Calculated properties

According to SevenNet-l3i5 (machine-learned potential), ordered Ni₂Si₀.₂₅Ge₀.₇₅ in P6̄m2 has a volume per atom of 11.6 Å3/atom.
Measurements on PtO (P42/mmc) find a volume of 12.34 Å³/atom (diffraction). At the PBEsol level, PtS-type PtO (remark: doubtful: two programs disagree under PBEsol) shows a volume per atom of 12.7 Å3/atom.
As measured, LiAlO2 (P41212) has a volume of 10.43 Å³/atom (345 K, diffraction). According to PBEsol+D3, LiAlO₂ in R3̄m has a volume per atom of 9.8 Å3/atom.
As measured, ZnO (P63mc) has a volume of 11.90 Å³/atom (298 K, diffraction). At the rigid-ion Morse (force field) level, rock-salt ZnO in Fm-3m (started as rocksalt) shows a volume per atom of 9.1 Å3/atom.
According to PBE+D3(BJ), Cu₂AsBr in P3m1 (+1.5% uniaxial strain along [11-20]) has a volume per atom of 20.3 Å3/atom.
According to PBEsol, Au₂CuSn₃ in P6₃/mmc (-1.5% biaxial strain in the (0001) plane) has a volume per atom of 20.7 Å3/atom.
According to PET-OMAD-S (machine-learned potential), ordered In₀.₇₅Ga₀.₂₅Bi in Cm has a volume per atom of 36.3 Å3/atom.
When RuAl (Pm-3m) is measured, the volume is 13.39 Å³/atom (diffraction). At the r2SCAN level, B2 RuAl in Pm3̄m shows a volume per atom of 13.3 Å3/atom.
According to MACE-MPA-0 (machine-learned potential), NbW₃CN₃ in Cm (-1.5% biaxial strain in the (001) plane) has a volume per atom of 10.1 Å3/atom.
As measured, KNbO3 (Amm2) has a volume of 12.94 Å³/atom (diffraction). At the revPBE level, orthorhombic KNbO₃ shows a volume per atom of 13.8 Å3/atom.
According to revPBE+D3, ordered Mg₀.₇₅Cd₀.₁₂₅Zn₀.₁₂₅S in Cmmm has a volume per atom of 18.1 Å3/atom.
According to MACE-MPA-0 (machine-learned potential), CuPt-ordered In₀.₅Ga₀.₅As in R3m has a volume per atom of 26.8 Å3/atom.